Calculated properties

Within DFT (r2SCAN), a neutral native O interstitial (O$_{\mathrm{i}}$) in Ca$_6$TiO$_8$ in Fm$\bar{3}$m (calculated in a cell of 30 atoms) is found to have a calculated widest band gap in the vicinity of the Fermi level of 3.566 eV and a calculated gap between the highest occupied and lowest unoccupied levels of 3.566 eV.
BaSe3 in Pc was studied in GW (G₀W₀@PBEsol), where its calculated widest band gap in the vicinity of the Fermi level equals 1.347 eV and its calculated gap between the highest occupied and lowest unoccupied levels equals 1.347 eV. Experimentally, BaSe3 (P-421m) has a band gap of 1.6 eV (powder, optical absorption edge).
Within mBEEF, M-type LuTaO$_4$ is found to have a calculated widest band gap in the vicinity of the Fermi level of 4.493 eV and a calculated gap between the highest occupied and lowest unoccupied levels of 4.493 eV.
Within HSEsol, a Co dopant on a Mg site (Co$_{\mathrm{Mg}}$) in chalcopyrite MgGeAs$_2$ (1/8 substitution) is found to have a calculated widest band gap in the vicinity of the Fermi level of 1.341 eV, a calculated gap between the highest occupied and lowest unoccupied levels of 1.341 eV, a total magnetic moment per cell of 3 Bohr magnetons and a maximum atom-resolved spin moment of 2.528 Bohr magnetons.
A B dopant on a Ga site (B$_{\mathrm{Ga}}$) in β-GaS in P6$_3$/mmc (1/16 substitution) was studied in rev-vdW-DF2, where its calculated widest band gap in the vicinity of the Fermi level equals 1.198 eV and its calculated gap between the highest occupied and lowest unoccupied levels equals 1.198 eV. When undoped GaS (P63/mmc) is measured, the band gap is 2.55 eV (derivative of transmittance and reflectance spectra).
Within HSE12, a H dopant on an O site (H$_{\mathrm{O}}$) in sinoite (Si$_2$N$_2$O) (1/12 substitution) is found to have a calculated widest band gap in the vicinity of the Fermi level of 3.471 eV, a calculated gap between the highest occupied and lowest unoccupied levels of 2.391 eV, a total magnetic moment per cell of 1 Bohr magnetons and a maximum atom-resolved spin moment of 0.203 Bohr magnetons.
Within hybrid DFT (HSE06), zinc blende InSb in F$\bar{4}$3m is found to have a calculated widest band gap in the vicinity of the Fermi level of 0.364 eV and a calculated gap between the highest occupied and lowest unoccupied levels of 0.364 eV. Experimentally, it has a band gap of 0.23 eV (zinc blende, literature experimental data extrapolated to 0 K).
Within N12-SX, InGa3P2Sb2 in P-4m2 is found to have a calculated widest band gap in the vicinity of the Fermi level of 0.881 eV and a calculated gap between the highest occupied and lowest unoccupied levels of 0.881 eV.
Within mBEEF, enargite-type Cu$_3$PSe$_4$ is found to have a calculated widest band gap in the vicinity of the Fermi level of 0.469 eV and a calculated gap between the highest occupied and lowest unoccupied levels of 0.469 eV. When it is measured, the band gap is 1.35 eV (optical band gap).
Neutral antisite W on the Mo sublattice (W$_{\mathrm{Mo}}$) in WMoSSe$_3$ in P2$_1$/m (calculated in a cell of 24 atoms) was studied in DD-RSH-CAM, where its calculated widest band gap in the vicinity of the Fermi level equals 1.488 eV and its calculated gap between the highest occupied and lowest unoccupied levels equals 1.488 eV.
Ag substituting for Cu in Mg5CuO6 in C2/m (1 in 4) was studied in HISS (remark: doubtful), where its calculated widest band gap in the vicinity of the Fermi level equals 3.018 eV.
A Sn dopant on a Ge site (Sn$_{\mathrm{Ge}}$) in Ag$_2$CdGeTe$_4$ in I$\bar{4}$2m (1/4 substitution) was studied in HISS, where its calculated widest band gap in the vicinity of the Fermi level equals 0.922 eV and its calculated gap between the highest occupied and lowest unoccupied levels equals 0.922 eV.
Within hybrid DFT (HSE06), a neutral Pb vacancy (site 2 of 2) in Pb2HfTiO6 in Cm (30-atom cell) is found to have a calculated widest band gap in the vicinity of the Fermi level of 3.874 eV and a calculated gap between the highest occupied and lowest unoccupied levels of 0.000 eV.
Within hybrid DFT (HSE06), a vanadium dopant on a Ti site in Ba$_3$HfTi$_2$O$_9$ in P$\bar{3}$m1 (1/4 substitution) (remark: doubtful: the cell's symmetry or starting geometry may have kept it from a lower structure) is found to have a calculated widest band gap in the vicinity of the Fermi level of 2.219 eV and a calculated gap between the highest occupied and lowest unoccupied levels of 2.219 eV.
Be$_4$SeTe$_3$ in P$\bar{4}$m2 was studied in hybrid DFT (HSE06), where its calculated widest band gap in the vicinity of the Fermi level equals 2.656 eV and its calculated gap between the highest occupied and lowest unoccupied levels equals 2.656 eV.
Within HSE06+D3(BJ), neutral antisite Te on the Se sublattice (Te$_{\mathrm{Se}}$) (site 6 of 7) in W$_3$MoSe$_7$Te in Pm (calculated in a cell of 24 atoms) is found to have a calculated widest band gap in the vicinity of the Fermi level of 1.357 eV and a calculated gap between the highest occupied and lowest unoccupied levels of 1.357 eV.
A Li dopant on a vanadium site (Li$_{\mathrm{V}}$) in zircon-type ScVO$_4$ in I4$_1$/amd (1/8 substitution) was studied in DD-RSH-CAM, where its calculated widest band gap in the vicinity of the Fermi level equals 5.035 eV, its calculated gap between the highest occupied and lowest unoccupied levels equals 5.035 eV, its total magnetic moment per cell equals 4 Bohr magnetons and its maximum atom-resolved spin moment equals 0.845 Bohr magnetons. As measured, undoped ScVO4 (I41/amd) has an optical gap of 3.49 eV (77 K, lowest band of the luminescence excitation spectrum).
Within TPSSh, Al$_8$PAs$_5$Sb$_2$ in Cm is found to have a calculated widest band gap in the vicinity of the Fermi level of 1.465 eV and a calculated gap between the highest occupied and lowest unoccupied levels of 1.465 eV.
Within hybrid DFT (HSE06), Te substituting for Ga in hexagonal YGaO3 in P63cm (1 in 6) (remark: doubtful: a missing or small moment may come from starting with too little spin, or none) is found to have a calculated widest band gap in the vicinity of the Fermi level of 1.387 eV, a calculated gap between the highest occupied and lowest unoccupied levels of 0.000 eV, a total magnetic moment per cell of 0.000 Bohr magnetons and a maximum atom-resolved spin moment of 0.000 Bohr magnetons.
Within revPBE0, a P dopant on an O site (P$_{\mathrm{O}}$) (site 3 of 3) in calciotantite (CaTa$_4$O$_{11}$) (1/22 substitution) is found to have a calculated widest band gap in the vicinity of the Fermi level of 2.765 eV, a calculated gap between the highest occupied and lowest unoccupied levels of 2.765 eV, a total magnetic moment per cell of 1 Bohr magnetons and a maximum atom-resolved spin moment of 0.535 Bohr magnetons. Experiment gives undoped CaTa4O11 (P6322) a band gap of 4.4 eV (powder).
A Cr dopant on an In site (Cr$_{\mathrm{In}}$) in corundum-type In$_2$S$_3$ (1/12 substitution) was studied in DFT (PBEsol), where its calculated widest band gap in the vicinity of the Fermi level equals 0.467 eV and its calculated gap between the highest occupied and lowest unoccupied levels equals 0.467 eV. Experiment gives undoped In2S3 (beta, tetragonal, I41/amd) a band gap of 2.0 eV (single crystal, optical absorption).
A neutral Cd vacancy (V$_{\mathrm{Cd}}$) (site 1 of 2) in MgCd$_2$ZnS$_4$ in R3m (calculated in a cell of 32 atoms) was studied in DFT (r2SCAN), where its calculated widest band gap in the vicinity of the Fermi level equals 2.115 eV and its calculated gap between the highest occupied and lowest unoccupied levels equals 0.000 eV.
A Se dopant on an O site (Se$_{\mathrm{O}}$) (site 2 of 3) in BaSiO$_3$ in P2$_1$2$_1$2$_1$ (1/24 substitution) was studied in r2SCAN0+SOC, where its calculated widest band gap in the vicinity of the Fermi level equals 6.196 eV and its calculated gap between the highest occupied and lowest unoccupied levels equals 6.196 eV.
A neutral S vacancy (V$_{\mathrm{S}}$) (site 4 of 5) in KCr$_3$S$_5$ in C2/m (calculated in a cell of 36 atoms) was studied in hybrid DFT (HSE06) (remark: not the ground state; doubtful), where its calculated widest band gap in the vicinity of the Fermi level equals 0.492 eV.
Within DFT (r2SCAN), Cs$_2$BeO$_2$ in C2/m is found to have a calculated widest band gap in the vicinity of the Fermi level of 2.960 eV and a calculated gap between the highest occupied and lowest unoccupied levels of 2.960 eV.
Within hybrid DFT (HSE06), a neutral N interstitial (N$_{\mathrm{i}}$) in CaF$_2$ in Pnma (calculated in a cell of 48 atoms) is found to have a calculated widest band gap in the vicinity of the Fermi level of 3.568 eV, a calculated gap between the highest occupied and lowest unoccupied levels of 3.081 eV, a total magnetic moment per cell of 1 Bohr magnetons and a maximum atom-resolved spin moment of 0.505 Bohr magnetons. Experiment gives undoped CaF2 (Fm-3m) a band gap of 11.6 eV.
Within DD-r2SCANH, SrGa4O7 in C2/c is found to have a calculated widest band gap in the vicinity of the Fermi level of 5.848 eV and a calculated gap between the highest occupied and lowest unoccupied levels of 5.848 eV.
Within CAM-B3LYP, LiTiP2O7 in P21 (remark: doubtful) is found to have a calculated widest band gap in the vicinity of the Fermi level of 6.840 eV.
Within hybrid DFT (HSE06), a Te dopant on an As site (Te$_{\mathrm{As}}$) (site 2 of 3) in Ga$_5$Al$_2$PAs$_6$ in I$\bar{4}$m2 (1/12 substitution) is found to have a calculated widest band gap in the vicinity of the Fermi level of 1.445 eV and a calculated gap between the highest occupied and lowest unoccupied levels of 0.000 eV.
A Hf dopant on a Ba site (Hf$_{\mathrm{Ba}}$) in Ba$_2$LaTaO$_6$ in R$\bar{3}$ (25% Hf-doped) was studied in hybrid DFT (HSE06), where its calculated widest band gap in the vicinity of the Fermi level equals 3.709 eV and its calculated gap between the highest occupied and lowest unoccupied levels equals 1.210 eV.
Within hybrid DFT (HSE06), a neutral native As interstitial (As$_{\mathrm{i}}$) in In$_8$P$_6$AsSb in Pm (calculated in a cell of 32 atoms) is found to have a calculated widest band gap in the vicinity of the Fermi level of 0.206 eV and a calculated gap between the highest occupied and lowest unoccupied levels of 0.000 eV.
A neutral N vacancy (V$_{\mathrm{N}}$) in KAg$_3$CdC$_6$N$_6$ in P312 (calculated in a cell of 34 atoms) was studied in HSEsol (remark: doubtful), where its calculated widest band gap in the vicinity of the Fermi level equals 1.583 eV.